{"compound": "ScPbIO6", "space_group": "P312", "method": "r²SCAN", "volume per atom [Å^3/atom]": 14.7}
{"compound": "O6SrV2", "space_group": "#12", "system": "pressure: 6 GPa", "method": "GGA-PBEsol", "volume per atom [Å^3/atom]": 12.1, "measured": "O6SrV2 (Pnma) at ambient pressure: volume 12.49 Å³/atom (diffraction)"}
{"compound": "Ru2Ti", "space_group": "#65", "method": "GGA-PBEsol", "calculated VBM–CBM gap [eV]": 0.00}
{"compound": "Mg4Se3Te", "space_group": "#160", "method": "BEEF-vdW", "C13 [GPa]": 25.62, "C33 [GPa]": 72.22, "C44 [GPa]": 13.71, "polycrystalline Poisson's ratio ν (Hill average)": 0.327, "longitudinal wave speed c_L in a polycrystal [km s⁻¹]": 4.333, "polycrystalline transverse sound velocity [km s⁻¹]": 2.195}